DFT results

With GGA-PBEsol, we obtain for a Gd dopant on an In site in AuIn2 (space group Fm-3m) (1 in 16) a cell length a of 6.567 angstrom, an average nearest-neighbor distance at the 4-coordinate dopant site of 2.881 angstrom and a per-atom volume change ΔV/V0 of 1.322 %.
Calculations on a Ge dopant on a Bi site (6-fold site) in pilsenite (Bi4Te3) (space group R-3m) (1 in 16) with r²SCAN yield a cell length a of 4.427 angstrom, a cell parameter along the c axis of 43.76 angstrom, an average nearest-neighbor distance at the 6-coordinate dopant site of 3.095 angstrom and a per-atom volume change ΔV/V0 of -1.589 %.
With r²SCAN, we obtain for LaCo2Zn5 (space group Immm) a cell length a of 3.912 angstrom, a cell length b of 7.206 angstrom and a cell parameter along the c axis of 9.113 angstrom.
Calculations on PdSb2Ti5 (space group C2/c) with r²SCAN yield a cell length a of 11.68 angstrom, a cell length b of 10.45 angstrom and a cell parameter along the c axis of 5.205 angstrom.
Calculations on a vanadium dopant on a Zn site in Al2O4Zn spinel (1 in 8) with r²SCAN yield a cell length a of 8.098 angstrom, an average nearest-neighbor distance at the 4-coordinate dopant site of 1.997 angstrom and a per-atom volume change ΔV/V0 of 0.723 %.
Calculations on a Zn dopant on a Mo site in CGa2Mo2 (space group P63/mmc) (1 in 16) with r²SCAN yield a cell length a of 3.040 angstrom, a cell parameter along the c axis of 18.02 angstrom, an average nearest-neighbor distance at the 3-coordinate dopant site of 2.340 angstrom and a per-atom volume change ΔV/V0 of 0.041 %.
Calculations on a Cd dopant on a Ca site in Ca2SrZn2 (space group P4/mbm) (6.25% Cd) with r²SCAN yield a cell length a of 8.107 angstrom, a cell parameter along the c axis of 4.587 angstrom, an average nearest-neighbor distance at the 11-coordinate dopant site of 3.476 angstrom and a per-atom volume change ΔV/V0 of -1.317 %.
Calculations on Ba5Ga2Sb (space group Fmmm) with r²SCAN yield a cell length a of 12.38 angstrom, a cell length b of 12.38 angstrom and a cell parameter along the c axis of 16.84 angstrom.
With GGA-PBEsol, we obtain for In substituting for Zn in SrZnCl4 (space group C2/c) (1 in 4) a cell length a of 9.296 angstrom, a cell length b of 14.23 angstrom, a cell parameter along the c axis of 6.568 angstrom, an average nearest-neighbor distance at the 4-coordinate dopant site of 2.591 angstrom and a per-atom volume change ΔV/V0 of 3.640 %.
With r²SCAN, we obtain for a Ni dopant on a Cu site in As4Cu2Sr3Zn2 (space group P-3m1) (1 in 6) a cell length a of 4.210 angstrom, a cell parameter along the c axis of 15.94 angstrom, an average nearest-neighbor distance at the 3-coordinate dopant site of 2.393 angstrom and a per-atom volume change ΔV/V0 of -0.425 %.
Calculations on CaMg6Zn6 (space group P6/mmm) with r²SCAN yield a cell length a of 5.386 angstrom and a cell parameter along the c axis of 9.632 angstrom.
Calculations on Pt2SbSe3 (space group P-3) with r²SCAN yield a cell length a of 7.684 angstrom and a cell parameter along the c axis of 5.045 angstrom.
Calculations on an Ir dopant on a Rh site in a sheet of RhS3Sb (1 in 8) with r²SCAN yield a cell length a of 3.649 angstrom, a cell length b of 6.361 angstrom, a thickness t measured between outermost atomic centres of 6.136 angstrom, an average nearest-neighbor distance at the 6-coordinate dopant site of 2.416 angstrom and a relative variation of the area per atom of 0.080 %.
Calculations on a Ni dopant on an Au site in AuSr4Zn3 (space group Pmm2) (1 in 4) with r²SCAN yield a cell length a of 4.538 angstrom, a cell length b of 4.597 angstrom, a cell parameter along the c axis of 11.74 angstrom, an average nearest-neighbor distance at the 2-coordinate dopant site of 2.420 angstrom and a per-atom volume change ΔV/V0 of -0.754 %.
Calculations on B2 BaTe with r²SCAN yield a cell length a of 4.243 angstrom.
Calculations on BeCdTe3Zn (space group P3m1) with HSE yield a cell length a of 4.307 angstrom and a cell parameter along the c axis of 10.72 angstrom.
Calculations on Lu substituting for Eu in EuAu5 (space group P6/mmm) (1 in 6) with GGA-PBEsol yield a cell length a of 5.499 angstrom, a cell parameter along the c axis of 4.637 angstrom, an average nearest-neighbor distance at the 18-coordinate dopant site of 3.479 angstrom and a per-atom volume change ΔV/V0 of -0.550 %.
With r²SCAN, we obtain for Ti6InBi (space group Pm-3) a cell length a of 5.263 angstrom.
With GGA-PBEsol, we obtain for a substitutional In impurity (site 1 of 4) in Al (space group P31m) (1 in 54) a cell length a of 7.806 angstrom, a cell parameter along the c axis of 2.855 angstrom, an average nearest-neighbor distance at the 11-coordinate dopant site of 2.889 angstrom and a per-atom volume change ΔV/V0 of 1.096 %.
Calculations on wurtz-stannite CdGeLi2O4 with r²SCAN yield a cell length a of 6.675 angstrom, a cell length b of 5.435 angstrom and a cell parameter along the c axis of 5.132 angstrom. Measurements on it find a = 6.64, b = 5.47, c = 5.13 Å (diffraction, on the paper's own axes).
Calculations on Ruddlesden–Popper K2O7SrTa2 with r²SCAN yield a cell length a of 3.984 angstrom and a cell parameter along the c axis of 21.80 angstrom. Experiment gives K2O7SrTa2 (I4/mmm) a = 3.977, c = 21.706 Å (Ruddlesden-Popper type).
With GGA-PBEsol, we obtain for AlInS2 (space group C2) a cell length a of 10.78 angstrom, a cell length b of 5.810 angstrom, a cell parameter along the c axis of 7.036 angstrom, a ρ of 3.347 g/cm^3, an avg. NN distance rNN of 2.425 angstrom and a lattice parameter β (conventional cell) of 111.9 degrees.
With r²SCAN, we obtain for a Nb dopant on a Ti site (12-fold site) in AsTi2 (space group P31m) (1 in 18) a cell length a of 6.842 angstrom, a cell parameter along the c axis of 3.572 angstrom, an average nearest-neighbor distance at the 12-coordinate dopant site of 2.863 angstrom and a per-atom volume change ΔV/V0 of 0.613 %.
Calculations on a Co dopant on an Ir site in FeGaHfIr (space group F-43m) (1 in 8) with r²SCAN yield a cell length a of 6.127 angstrom, an average nearest-neighbor distance at the 8-coordinate dopant site of 2.605 angstrom and a per-atom volume change ΔV/V0 of -1.074 %.
Calculations on a Sb dopant on a Se site in S7SeVW3 (space group P3m1) (1 in 4) with r2SCAN+D3(BJ) yield a cell length a of 3.185 angstrom, a cell parameter along the c axis of 24.89 angstrom, an average nearest-neighbor distance at the 3-coordinate dopant site of 2.783 angstrom and a per-atom volume change ΔV/V0 of 0.617 %.
With r²SCAN, we obtain for a Bi dopant on an As site in As2Pd7Te2Zn (space group I4/mmm) (1 in 4) a cell length a of 3.944 angstrom, a cell parameter along the c axis of 29.70 angstrom, an average nearest-neighbor distance at the 5-coordinate dopant site of 2.679 angstrom and a per-atom volume change ΔV/V0 of 2.098 %.
With r2SCAN+rVV10, we obtain for an Au dopant on a Te site in InSiTe3 (space group P-31m) (1 in 18) a cell length a of 7.035 angstrom, a cell parameter along the c axis of 7.140 angstrom, an average distance from the dopant atom to the nearest neighboring atom of 2.377 angstrom and a per-atom volume change ΔV/V0 of -1.935 %.
Calculations on Si5Sn (space group Cmc21) with r²SCAN yield a cell length a of 3.943 angstrom, a cell length b of 11.21 angstrom and a cell parameter along the c axis of 12.87 angstrom.
Calculations on CoMg2RhSb2 (space group Ibam) with r²SCAN yield a cell length a of 6.092 angstrom, a cell length b of 12.39 angstrom, a cell parameter along the c axis of 6.015 angstrom, a ρ of 6.641 g/cm^3, an avg. NN distance rNN of 2.655 angstrom and a Rh–neighbour distance averaged over the 12 closest atoms of 2.823 angstrom.
Calculations on Sc substituting for Ba (12-fold site) in Ba2Nb2O7 (space group P21) (1 in 8) with r²SCAN yield a cell length a of 3.998 angstrom, a cell length b of 6.032 angstrom, a cell parameter along the c axis of 13.90 angstrom and a per-atom volume change ΔV/V0 of 0.475 %.
With r²SCAN, we obtain for NbPtRhRu (space group Pmmm) a cell length a of 3.815 angstrom, a cell length b of 3.882 angstrom and a cell parameter along the c axis of 3.987 angstrom.
Calculations on AgAu2In2 (space group Pmmn) with r²SCAN yield a cell length a of 4.626 angstrom, a cell length b of 4.690 angstrom and a cell parameter along the c axis of 9.750 angstrom.